r2SCAN meta-GGA gives Al3Ba3Si2 [Cmcm] a bulk modulus of 40 GPa. r2SCAN meta-GGA gives SrSiO3 (strontium metasilicate) [R-3m] a bulk modulus of 164 GPa. Experiment gives SrSiO3 (Pm-3m) a bulk modulus of 211 GPa (diamond-anvil cell P-V data). r2SCAN meta-GGA predicts that Au3CaIn3 [Pmmn] has a bulk modulus of 73 GPa. r2SCAN meta-GGA gives GeSe4Zn2 [I-4] a bulk modulus of 45 GPa. r2SCAN meta-GGA gives CsPt2Se3 [R-3m] a bulk modulus of 28 GPa. r2SCAN meta-GGA predicts that Fe8VZr3 [R3m] has a bulk modulus of 139 GPa. r²SCAN+rVV10 gives LaO15Sr4Ti5 [C2/m] a bulk modulus of 196 GPa. r²SCAN+rVV10 gives RbSc5Te8 [C2/m] a bulk modulus of 35 GPa. r2SCAN meta-GGA predicts that Al8Cu4Th [I4/mmm] has a bulk modulus of 115 GPa. r2SCAN meta-GGA gives CdMg2S3 [Cmc2_1] a bulk modulus of 60 GPa. r²SCAN+rVV10 gives Nb3Si2 [P4/mbm] a bulk modulus of 206 GPa. r²SCAN+rVV10 gives cubic tin dioxide [Pa-3] a bulk modulus of 235 GPa. In experiments on it, the bulk modulus is 252 GPa (powder, multi-anvil X-ray diffraction). r²SCAN+U predicts that CrCuF6 [R-3] has a bulk modulus of 57 GPa. r2SCAN meta-GGA gives Y2Fe5Ni3B2 [P6mm] a bulk modulus of 152 GPa. r²SCAN+rVV10 gives Be2HgSe4Zn [I-42m] a bulk modulus of 70 GPa. r2SCAN meta-GGA gives RbAgHfTe3 [P21/m] a bulk modulus of 23 GPa. r²SCAN+rVV10 predicts that HgIn2GeAs4 [I-42m] has a bulk modulus of 62 GPa. r2SCAN meta-GGA predicts that BaIn3Pd2 [Cmcm] has a bulk modulus of 66 GPa. r²SCAN+rVV10 predicts that K3SbSe3 [P2_13] has a bulk modulus of 17 GPa. r2SCAN meta-GGA gives CaCuSn [P6_3/mmc] a bulk modulus of 49 GPa. r2SCAN meta-GGA predicts that Mg2MnPd6 [P42/mnm] has a bulk modulus of 137 GPa. r2SCAN meta-GGA predicts that In2Se6Zn3 [R3] has a bulk modulus of 43 GPa. r2SCAN meta-GGA predicts that AsC4Ti6 [Cmcm] has a bulk modulus of 204 GPa. r2SCAN meta-GGA gives Ga2Se3 (gallium(III) selenide) [I4_1md] a bulk modulus of 28 GPa. Experiment gives Ga2Se3 (Cc) a bulk modulus of 51 GPa (powder, high-pressure X-ray diffraction).